First-principles data

crystal  symmetry  system  functional  remark  result  observed
Ta2Nb3VC3  P3m1  -  PET-OMAD-S (machine-learned potential)  -  formation energy per atom -0.56 eV/atom  -
In3Al2As2Sb3  R3m, rhombohedral  -  SevenNet-0+D3(BJ) (machine-learned potential)  -  frequency of the lowest Γ-point optical mode (negative values denote imaginary frequencies) 23.28 cm-1  -
Hf2Sn2SeS  P4mm, tetragonal  -  PBEsol  -  second-order elastic constant C44 16.64 GPa; isotropic Poisson ratio (VRH) 0.339; polycrystalline longitudinal sound velocity 4.154 km/s; vt (polycrystal) 2.051 km/s; Debye temperature derived from elastic moduli 250.9 K  -
BaAgZnAs2  I-4m2, tetragonal  -  SevenNet-l3i5 (machine-learned potential)  -  frequency of the lowest Γ-point optical mode (negative values denote imaginary frequencies) 42.26 cm-1  -
galena (PbS)  Fm-3m  -  r2SCAN  without LO-TO splitting  highest optical phonon frequency at Γ 41 cm-1  highest zone-centre phonon = 65 cm⁻¹ (at 300 K)
CuAl2-type In2Cu  I4/mcm  -  vdW-DF-cx  -  DOS within ~0.2 eV of EF 0.384 states/eV per atom  -
AlNbO4  P2_12_12, orthorhombic  -  PET-OMAD-S (machine-learned potential)  -  K0 205 GPa  -
SrBaO4  C2/m, monoclinic  -  HSE06+BSE  -  EB of the lowest-lying direct exciton 1.474 eV; n_BSE(589 nm) 1.865  -
PdSi  P4/nmm, tetragonal  -  MS2  -  mean atomic volume 14.0 Å³ per atom  PdSi (Pnma): volume = 14.65 Å³/atom (diffraction)
ZnHg3TeSe3  Cm, monoclinic  -  LDA  -  frequency of the lowest Γ-point optical mode (negative values denote imaginary frequencies) 23.34 cm-1  -
CsTlCu2Br3Cl  P1, triclinic  -  PBEsol  -  mean atomic volume 32.7 Å³ per atom  -
LaCo2In2B  P4/mmm, tetragonal  -  PET-OMat-S (machine-learned potential)  -  VRH shear modulus G 55.55 GPa; E_VRH 140.7 GPa; second-order elastic constant C11 187.7 GPa; second-order elastic constant C12 47.40 GPa; second-order elastic constant C13 73.06 GPa; second-order elastic constant C33 142.5 GPa  -
InAlN2  P3m1, trigonal  +1% (11-20) biaxial strain, out-of-plane dimension fixed  TPSS  -  theoretical bandgap energy 0.79 eV  Al0.5In0.5N (alloy, wurtzite, P63mc): optical gap = 2.56 eV (film, sputtered on sapphire, degenerate n-type 10^20-10^21 cm-3, Burstein-Moss shifted)
Mg3Cu2In  P4/mmm  -0.75% biaxial strain in the (001) plane  PBEsol  -  DOS within ~0.2 eV of EF 0.299 states/eV per atom  -
KCaBr3  Cmcm  -2.25% biaxial strain in the (001) plane, other dimensions held  HSE06  -  frequency of the lowest Γ-point optical mode (negative values denote imaginary frequencies) 40.37 cm-1  -
Zr2HfGa5  I4mm, tetragonal  -  PET-OMat-S (machine-learned potential)  -  mean atomic volume 18.2 Å³ per atom  -
K2SnWO6  Fm-3m, cubic  -  r2SCAN50  -  mean atomic volume 12.2 Å³ per atom  -
BN  F-43m, cubic  uniaxially strained by +1.2% along [001]  PBEsol+D3  -  theoretical lowest direct band-gap energy E_dir 8.753 eV  BN (hexagonal layered, P63/mmc): smallest direct gap = 6.36 eV (film, 300 K, photocurrent excitation spectroscopy)
Ga2SiSe  I-42d, tetragonal  -  PBEsol+D3  -  harmonic mean of the directional hole effective masses 0.173 mₑ  -
NbPdAl  P63/mmc  -  r2SCAN  -  ρ0 × λ (∥ c) 5.371 10⁻¹⁶ Ω m²  -
Li3TaO4  C2/m, monoclinic  -  PBEsol  -  distance from tantalum to the closest atom in its first coordination shell 1.943 angstrom; longest Ta bond length in the first coordination shell 2.025 angstrom  -
TaWRu6  P4/mmm, tetragonal  -  PET-OMAD-S (machine-learned potential)  -  VRH shear modulus G 144.9 GPa; E_VRH 373.9 GPa; second-order elastic constant C11 429.7 GPa; second-order elastic constant C12 231.2 GPa; second-order elastic constant C13 231.0 GPa; second-order elastic constant C33 425.9 GPa  -
BaAgSn3  I4mm, tetragonal  -  PET-OMat-S (machine-learned potential)  -  second-order elastic constant C44 17.75 GPa; isotropic Poisson ratio (VRH) 0.355; polycrystalline longitudinal sound velocity 3.017 km/s; vt (polycrystal) 1.429 km/s; Debye temperature derived from elastic moduli 154.3 K  -
NaCaLaBr6  P3  -  MACE-MPA-0 (machine-learned potential)  -  K0 31 GPa  -